DFT (PBE) run on In2Ga2AlN5 (Imm2) finished: length of lattice vector a = 3.325 Å, unit-cell parameter b = 3.326 Å, length of lattice vector c = 23.72 Å, theoretical density = 5.902 g/cm^3, mean NN distance = 2.021 Å
GLLB-SC run on ScCu2InO4 (P-3m1) finished: electron effective mass m* = 0.52 m₀
DFT (r2SCAN) run on PtCoO2 delafossite, -3% axial strain in the [11-20] direction finished: length of lattice vector c = 17.92 Å, theoretical density = 11.73 g/cm^3, mean NN distance = 1.915 Å, minimum distance from Pt to its nearest neighbors = 2.004 Å, maximum first-shell bond length around platinum = 2.004 Å, mean transverse strain ε_trans = 0.791 %; vs experiment: unstrained PtCoO2 (delafossite, R-3m): a = 2.823, c = 17.808 Å (hexagonal setting, powder XRD)
DFT (PBE) run on rock-salt germanium carbide (remark: doubtful: it includes the strain energy of another functional's geometry) finished: ΔE (vs. P63/mmc phase) = 407.3 meV per atom
PBE+U run on Eu2Cu3P2As2 (Ibam) finished: enthalpy of formation = -0.58 eV/atom
DFT (PBE) run on Ba2CdB6O12 (R-3), +3% [1-100]/[0001] shear strain finished: computed band gap Eg = 4.32 eV; vs experiment: unstrained Ba2CdB6O12 (R-3): band gap 4.59 eV (powder, UV-vis-NIR diffuse reflectance)
DFT (LDA) run on cobalt aluminide (R-3m), alternating spin-up and spin-down (0001) planes (remark: doubtful: it includes the strain energy of another functional's geometry) finished: total energy with respect to the ferromagnetically initialised solution = -1.67 meV per Co atom
PBEsol0 run on ScGe2SbTe5 (P3m1), under biaxial strain of +0.5% in the (0001) plane finished: computed band gap Eg = 1.25 eV
PET-OMAD-S (machine-learned potential) run on ordered Hf0.25Ti0.75O2 (Cm), under biaxial strain of -0.75% in the (001) plane finished: E_strained − E_unstrained = 1.404 meV per atom, mean in-plane stress (negative in compression) = -2.340 GPa
PET-OMat-S (machine-learned potential) run on CdCoF4 (Cmmm) finished: volume per atom = 14.0 Å^3/atom
GW (G0W0 from PBE) run on ordered Sn0.5Ge0.5O2 (Cmmm), under biaxial strain of +1% in the (001) plane finished: computed minimum vertical band gap = 2.502 eV
DFT (PBEsol) run on Ag4CuAl5 (P-6m2), under an applied pressure of 1.5 GPa finished: volume per atom = 15.5 Å^3/atom
DFT (PBEsol) run on HfTi3Se5O3 (Pmm2) finished: theoretical density = 5.668 g/cm^3, mean NN distance = 2.153 Å, length of lattice vector a = 3.264 Å, unit-cell parameter b = 8.799 Å, length of lattice vector c = 7.804 Å, average distance from the Ti site to its first coordination shell = 1.881 Å
DFT (PBEsol) run on cerussite (lead carbonate) finished: static relative permittivity = 25.4; vs experiment: static permittivity 18.6 (cerussite)
rVV10 run on GeBi2Te4 (R3m), -1.5% biaxial strain in the (0001) plane finished: computed band gap Eg = 0.30 eV; vs experiment: unstrained GeBi2Te4 (R-3m): band gap 0.2 eV (0 K)
HSE03 run on SrPbZr2O6 (I-42m), under biaxial strain of +3% in the (001) plane finished: computed band gap Eg = 4.27 eV
GFN1-xTB (tight binding) run on 2H-WSSe, under biaxial strain of -1% in the (0001) plane (remark: doubtful: it relaxed to a cell whose proportions differ from the given one's by over 8%; without LO-TO splitting) finished: ω_max(Γ) = 424 cm^-1; vs experiment: WSSe (P3m1): highest zone-centre phonon 422 cm⁻¹ (film, 1 layer, 10 K, Raman)
PBE+U run on Cr2V4O13 (Fmmm) finished: length of lattice vector a = 3.793 Å, unit-cell parameter b = 11.92 Å, length of lattice vector c = 20.07 Å
DFT (PBEsol) run on Hf2ZrMoN4 (P2/m) finished: mean distance d_avg of the 6 nearest atoms from the Mo site = 2.263 Å
DFT (PBE) run on YScIn2N4 (Fmmm) finished: directionally averaged hole effective mass (harmonic mean) = 0.493 m₀, total energy minus that of the Pmm2 configuration in which 46% of pairs are unlike = 8.402 meV per atom
hybrid DFT (HSE06) run on LiFeN (P6_3mc), -0.75% axial strain in the [0001] direction finished: computed minimum vertical band gap = 1.512 eV
DFT (LDA) run on Au3AsS3 (R3c) finished: computed minimum vertical band gap = 1.417 eV
DFT (PBE) run on FeAl2O4 (Fd-3m) finished: magnetic moment = 0.00 μB per atom
DFT (PBEsol) run on Sc2GaN3 (P-3m1), +1% (0001) biaxial strain, out-of-plane dimension fixed finished: softest optical mode frequency at q = 0 (negative if unstable) = 111.3 cm^-1, average ε∞ = 9.745, n∞ (orientational average) = 3.122